At the MACE-MPA-0 (machine-learned potential) level, A-site-ordered spinel Cr4InCuS8 (remark: without LO-TO splitting) shows a highest-frequency Γ mode without LO–TO splitting of 359 1/cm.
According to GW (G₀W₀@PBE), alpha-GaLiO2 has a calculated band-gap energy of 6.13 eV. In the lab, GaLiO2 (orthorhombic, Pna21) shows a band gap of 5.6 eV.
At the PBEsol level, B2 RuNb shows a volume per atom of 15.4 Å^3/atom. In experiments on RuNb (Pm-3m), the volume is 16.14 Å³/atom (diffraction).
At the PBEsol level, Rb2MnS2 in Ibam (remark: not the ground state) shows a maximum local spin moment of 4.188 μB.
At the PBEsol level, CrFeB8 in P2/m (-3% uniaxial strain along [100]) shows a maximum distance from Cr to its first-shell neighbors of 2.207 Å and an average transverse strain of 0.520 %.
According to r²SCAN+D3(BJ), Bi2Mg2Sr in P-3m1 has a heat of formation of -0.74 eV atom⁻¹.
At the PET-OMAD-S (machine-learned potential) level, LiPdAl2 in Fm-3m shows a wavenumber of the lowest-lying optical phonon at the Brillouin zone centre (negative if imaginary) of 192.2 1/cm.
At the B3LYP level, A-type Sc2O3 shows a calculated band-gap energy of 5.41 eV. Experiment gives Sc2O3 (cubic, Ia-3) a band gap of 6.0 eV.
According to PBEsol, B5P3As2 in R3m (+1.5% uniaxial strain along [0001]) has a wavenumber of the lowest-lying optical phonon at the Brillouin zone centre (negative if imaginary) of 105.1 1/cm, a mean clamped-ion dielectric constant of 9.605, a n∞ (orientational average) of 3.099 and a linear birefringence (e-ray index minus o-ray index) of 0.053.
According to optB88-vdW, SnSeS in P1 (+1% isotropic strain within the (001) plane) has a calculated band-gap energy of 0.56 eV. Measurements on SnSeS (alloy, P-3m1) find a band gap of 1.59 eV (nanostructure, diffuse reflectance).
According to PBEsol, V2C in Fd-3m has a heat of formation of -0.44 eV atom⁻¹. Experiment gives V2C (phase not stated) a formation enthalpy of -146 kJ/mol (298 K).
At the r²SCAN+rVV10 level, ordered InTe0.5Se0.5 in R3m (P = 4 GPa) shows a calculated band-gap energy of 0.62 eV.